Simulation summary

ordered Sn0.5Si0.5O2 [P21, monoclinic], uniaxial strain ε = +1.5% along [001]
functional: PBEsol
volume: 18.2 Å³/atom

K2CdF2Cl2 [P4/mmm, tetragonal]
functional: PET-MAD-S 1.6+D3(BJ) (machine-learned potential)
volume: 25.1 Å³/atom

PdCuCoSn [Pmm2, orthorhombic]
functional: PBEsol
calculated band gap: 0.00 eV

SiO2 (silicon(IV) oxide) [C2/c, monoclinic], +0.8% biaxial strain parallel to (010)
functional: PBE
electron effective mass: 0.54 m_e
expt.: SiO2 (amorphous): electron mass 0.5 m_e (film, tunnelling effective mass, thermally grown thin oxide, Fowler-Nordheim tunnelling)

Na2ZnO2 [Ibam]
functional: PBE
density: 3.448 g/cm³
mean distance to the nearest neighbour: 2.133 Å
lattice constant a: 5.662 Å
lattice constant b: 8.965 Å
lattice constant c: 5.441 Å
mean distance from the O site to its 2 nearest neighbours: 2.027 Å

InAl5N6 [P3m1, trigonal], -0.8% biaxial strain parallel to (0001)
functional: LDA
strain normal to the (0001) plane: 0.488 %

willemite-II trisilicon tetranitride, -1% biaxial strain parallel to (111)
functional: PBE
lowest optical phonon at the zone centre (negative if imaginary): 275.0 cm⁻¹
mean electronic relative permittivity: 4.665
long-wavelength refractive index (mean over directions): 2.160
birefringence (extraordinary less ordinary index): 0.014
expt.: unstrained Si3N4 (amorphous): electronic permittivity 4.2; unstrained Si3N4 (amorphous, noncrystalline): refractive index 1.998 (at 1240 nm)

Cd2B2O5 [P-1]
functional: HSE06
calculated band gap: 4.16 eV

K2BiAsSnS6 [P3, trigonal]
functional: LDA
volume: 25.2 Å³/atom

ordered Mg0.5Cd0.5 [Fd-3m, cubic]
functional: r2SCAN
density of states within about 0.2 eV of the Fermi level: 0.352 states/eV per atom
mean Fermi velocity: 12.22 10⁵ m/s

NaNiTiF6 [P321, trigonal]
functional: PBE+U
largest spin moment on one atom: 1.840 μB

ordered AlSb0.75P0.25 [P-43m, cubic], uniaxial strain ε = +2% along [111]
functional: WC
electron effective mass: 0.20 m_e

ZrSiO4 (zirconium(IV) silicate) [C2, monoclinic]
functional: PBE
volume: 23.7 Å³/atom
expt.: ZrSiO4 (I41/amd): volume 10.90 Å³/atom (diffraction)

TiWAl6 [C2/m, monoclinic]
functional: r2SCAN
calculated band gap: 0.00 eV

YMn2Ge2C [P4/mmm, tetragonal], ferromagnetically ordered
functional: RPBE
density of states within about 0.4 eV of the Fermi level: 0.679 states/eV per atom
spin polarisation near the Fermi level: -13.80 %
largest spin moment on one atom: 0.722 μB

SnGeSi4 [Imm2, orthorhombic], -0.75% biaxial strain parallel to (001)
functional: PBEsol
energy relative to the unstrained cell: 1.142 meV/atom
mean in-plane stress, positive in tension: -1.050 GPa